Formula	Space group	Case	Theory	Remark	Result	experimental value
wolframite-type NiMoO₄	-	-3% (001) biaxial strain, out-of-plane dimension fixed	r²SCAN	-	calculated band-gap energy 0.91 eV	unstrained NiMoO4 (P2/c): band gap = 1.7 eV (polycrystal, 295 K, optical reflectance edge)
Ca₃Nb₂O₈	No. 166	-	PBEsol	doubtful	mh* (harmonic average over directions) 1.849 m_e	-